First-principles data

## ZnGeO3 ilmenite
PET-MAD-S 1.6 (machine-learned potential) results
volume per atom: 9.9 Å^3/atom

## Ce2O2S (P-3m1), +3% biaxial strain in the (0001) plane, other dimensions held
GGA-PBEsol results
avg. NN distance rNN: 2.445 Å
min. S–1NN distance: 2.991 Å
distance from S to its farthest first-shell neighbor: 2.991 Å

## Sr8Sn3GeP8 (P1), on the lattice of Ba8Sn3GeP8
r²SCAN results
remark: doubtful
me*: 0.55 m₀

## VPt4Si5 (No. 156)
PET-OMat-S (machine-learned potential) results
remark: without LO-TO splitting
top zone-centre optical mode: 322 cm-1

## Hf3Cu (Pm-3m)
LAK results
computed band gap: 0.00 eV

## ordered In0.25Al0.75P0.25As0.75 (No. 25)
BEEF-vdW results
volume per atom: 24.3 Å^3/atom

## GeH3Br (No. 36)
HSE06+D3 results
volume per atom: 18.7 Å^3/atom

## Sr6Pt2Au (P-31m)
PET-MAD-S 1.6 (machine-learned potential) results
bulk modulus K: 27 GPa

## CSe2 (R-3c), at 1 GPa
PET-OMAD-S+D3(BJ) (machine-learned potential) results
volume per atom: 23.0 Å^3/atom

## NpAsSe (No. 129)
GGA-PBEsol results
net magnetization: 1.19 μ_B/atom

## Zn2MgSi2O7 (No. 113)
GGA-PBEsol results
remark: doubtful
hole effective mass (harmonic mean over directions): 5.004 m₀

## As2SeSBr2 (No. 6)
HSE06+D3 results
cell parameter a: 6.419 Å
b lattice parameter: 3.745 Å
lattice parameter c: 6.677 Å
mass density: 4.353 g/cm3
avg. NN distance rNN: 2.499 Å
conventional unit cell angle β: 90.93 °

## Nb3VCr2Co2 (No. 65)
r²SCAN-L results
remark: doubtful: it includes the strain energy of another functional's geometry
formation energy: -0.02 eV atom⁻¹

## ordered Cd0.625Hg0.375S (No. 156), ordered P3m1 structure with 12% unlike-atom pairs
r²SCAN results
formation energy: -0.57 eV atom⁻¹

## NaO2Cl (No. 15)
GGA-PBEsol results
volume per atom: 14.9 Å^3/atom

## Ba3Cu (No. 65), constrained to the Ba3Ni lattice
HSE06 results
density of states within about 0.2 eV of the Fermi energy: 1.092 states/eV per atom
mean Fermi speed: 2.602 10⁵ m/s

## NpCuSbO (No. 129), applied [110]–[001] shear of +1.8%
GGA-PBEsol results
avg. NN distance rNN: 2.429 Å
min. Cu–1NN distance: 2.573 Å
distance from Cu to its farthest first-shell neighbor: 2.855 Å

## Cs2SCl2Br4 (No. 139)
TASK results
me*: 0.85 m₀

## Sc4PdPt2Ga (No. 166), uniaxial strain ε = -0.75% along [0001]
GGA-PBEsol results
computed band gap: 0.00 eV

## ordered Mg0.2Cd0.8S0.6Te0.1Se0.3 (No. 6), P = 2 GPa
r²SCAN results
volume per atom: 26.0 Å^3/atom

## C2N4O4S3 (No. 15), P = 4.5 GPa
HSE06+D3 results
computed direct band gap: 2.414 eV
hole effective mass (harmonic mean over directions): 1.870 m₀

## CuAg3Cd2Ge2S4Se4 (No. 5)
SCAN0 results
computed band gap: 1.98 eV

## ordered In0.125Ga0.375Al0.5N (No. 160)
GGA-PBEsol results
hole effective mass (harmonic mean over directions): 0.740 m₀

## CH7Ga3O (No. 2)
HSE06+D3(BJ) results
computed direct band gap: 3.729 eV

## LiNbO3-type ZnPbO3
GGA-PBEsol results
volume per atom: 12.2 Å^3/atom

## scheelite-type ScVO4
SCAN+rVV10 results
remark: doubtful
hole effective mass (harmonic mean over directions): 1.822 m₀

## AgGaSTe (No. 156)
r²SCAN+rVV10 results
remark: doubtful: it includes the strain energy of another functional's geometry
formation energy: 0.01 eV atom⁻¹

## CO2 (No. 205), P = 2 GPa
rVV10 results
remark: without LO-TO splitting
top zone-centre optical mode: 2309 cm-1
experiment: CO2 (alpha-CO2 (cubic), Pa-3): highest zone-centre phonon 2344 cm⁻¹ (film, 65 K, infrared transmission spectroscopy)

## cubic CsPbBr3
SCAN results
me*: 0.22 m₀

## LiLuS2 (R-3m)
r²SCAN results
formation energy: -2.12 eV atom⁻¹

## Ti2IrGe2 (No. 127)
GGA-PBEsol results
formation energy: -0.69 eV atom⁻¹

## Pb2ScBiO6 (No. 148), uniaxial strain ε = +0.75% along [0001]
r²SCAN results
me*: 0.55 m₀